chalcopyrite GaAlAs2 (I-42d) | LDA | volume 22.5 Å³/atom
Ga3 I3 Se1 Te2 Zn3 (P31m) | MS-PBEl | hole mass (harmonic mean over directions) 0.406 m_e
Ge2 S6 Si1 (Fdd2) | GGA-PBEsol | volume 26.9 Å³/atom
V1 W3 (I4/mmm) | BEEF-vdW | volume 15.5 Å³/atom
Ag1 Al1 Se2 (R-3m) | r²SCAN | volume 23.2 Å³/atom; vs lab value: Ag1 Al1 Se2 (I-42d): volume 23.83 Å³/atom (diffraction)
Mn1 Pb1 Sr2 Te4 (P2/m) | optB88-vdW (remark: doubtful: it includes the strain energy of another functional's geometry) | energy of formation -0.95 eV/atom
Al4 As1 Bi2 Sb1 (P2/m) | r²SCAN | theoretical band gap 0.00 eV
As2 Ca1 Ni2 Sc1 (P-3m1), lattice parameters set to CaYNi2As2 values | GGA-PBEsol | density of states within about 0.2 eV of the Fermi level 0.609 states/eV per atom | Drude plasma energy (mean over directions) 3.448 eV | Drude plasma energy (in the basal plane) 4.166 eV | Drude plasma energy (along c) 0.983 eV | resistivity times mean free path, ρλ (mean over directions) 20.34 10⁻¹⁶ Ω m² | resistivity times mean free path, ρλ (in the basal plane) 14.79 10⁻¹⁶ Ω m²
BeCu2SnS4 (I-42m) | HSE | theoretical band gap 1.34 eV
Nb3Ru (Immm) | HISS | density of states within about 0.2 eV of the Fermi level 0.448 states/eV per atom | mean Fermi velocity 6.278 10⁵ m/s
Nb3In (Pm-3n) | r²SCAN | theoretical band gap 0.00 eV; vs lab value: band gap 0 eV (a metal, no gap)
Ca2 O4 Pt1 (Cmmm) | B1WC | theoretical smallest direct gap 3.265 eV
ordered SiSe1.5S0.5 (C2) | r²SCAN | longitudinal speed of sound in a polycrystal 3.773 km/s | transverse speed of sound in a polycrystal 2.278 km/s | elastic Debye temperature 255.0 K
Al2 Ga1 In1 P4 (Amm2), (001)-plane biaxial strain: +0.5% | WC | theoretical smallest direct gap 1.324 eV
Br2 Fr1 K2 O1 Rb1 (I4mm) | GGA-PBEsol (remark: doubtful) | static permittivity 8.4
NaAlS2 (C2/c) | PET-OMat-S (machine-learned potential) | volume 23.1 Å³/atom